| Formula | Space group | Case | experimental value | Method | Remark | Result |
|---|---|---|---|---|---|---|
| W2MoTe2SSe3 | - | nanosheet | - | GGA-PBE | doubtful | E_vac − E_VBM 4.89 eV |
| tungstenite (tungsten disulfide) | No. 194 | nanosheet, 2L | WS2 (R3m): ionisation energy = 5.74 eV (film, 1 layer) | rev-vdW-DF2 | - | E_vac − E_VBM 5.57 eV |
| InAlP2 | P3m1 | (11-20) surface, 8.0 Å film | - | GGA-PBEsol | - | surface energy 0.70 J/m^2 |
| La2TiMoN4 | P-6m2 | neutral Mo vacancy, 32-atom cell | - | r²SCAN | - | density of states N(E) averaged over approximately EF ± 0.4 eV 0.337 states/eV per atom |
| hexagonal PbZnTe2 | No. 186 | nanosheet, 2L | - | PBE+D3(BJ) | doubtful | E_vac − E_CBM 4.07 eV |
| TaMoS4 | P-6m2 | As substituting for S (next to 3 Ta), 25% As | - | optB88-vdW | doubtful | density of states N(E) averaged over approximately EF ± 0.4 eV 0.302 states/eV per atom |
| rhombohedral ordered In0.5Ga0.5P0.5Sb0.5(11-20) surface | No. 160 | 4.2 Å thick film | - | GGA-PBEsol | - | surface energy 0.32 J/m^2 |
| trigonal PbAs2O6 | No. 162 | - | - | r2SCAN+rVV10 | - | E_form -1.50 eV atom⁻¹ |
| Sc3Al | - | (111) thin film, thickness of about 10 Å, with substitution of the outermost Sc by Ni | - | LDA | - | computed VBM–CBM gap 0.00 eV |
| trigonal ordered Sn0.5Si1.5GeC | No. 156 | In atom occupying a Sn lattice site, 1 of 4 replaced | - | PBE+D3 | doubtful: it includes the strain energy of another functional's geometry | substitutional energy -0.46 eV |
| TiTaAl6 | Cmmm | neutral Ta vacancy, 32-atom cell | - | rSCAN | - | density of states N(E) averaged over approximately EF ± 0.4 eV 0.308 states/eV per atom |
| InGaSSe | R3m | sheet, 1 layer | - | PBE0 | - | computed VBM–CBM gap 3.51 eV |
| monoclinic Hf2TaC3(100) surface | No. 12 | 6.8 Å thick film | - | GGA-PBE | - | electron work function 3.66 eV |
| GeP | C2/m | sheet, 1 layer | - | PBEsol+D3(BJ) | doubtful: it includes the strain energy of another functional's geometry | E_form 0.15 eV atom⁻¹ |
| trigonal Mg3Cd3S3Te2Se(10-10) surface | No. 157 | 13.0 Å thick film | - | RPBE | - | E_vac − E_VBM 5.78 eV |
| VWN2 | Imm2 | (100) surface, 7.0 Å film | - | r²SCAN | - | electron work function 4.64 eV |